Computed values

kappa-alumina by r²SCAN → unit-cell edge length a 4.833 angstrom, cell parameter along the b axis 8.307 angstrom, c lattice constant 8.932 angstrom, density 3.777 g/cc, mean nearest-neighbour distance 1.797 angstrom, minimum first-shell distance around Al 1.741 angstrom; vs lab value: a = 4.834, b = 8.31, c = 8.935 Å (diffraction, on the paper's own axes), density = 3.72 g/cm³ (κ)
MnBr2, sheet by PBE → unit-cell edge length a 3.886 angstrom, mean nearest-neighbour distance 2.704 angstrom, thickness between the outermost atoms 3.018 angstrom, minimum first-shell distance around Br 2.704 angstrom, d_max from Br to its first coordination shell 2.704 angstrom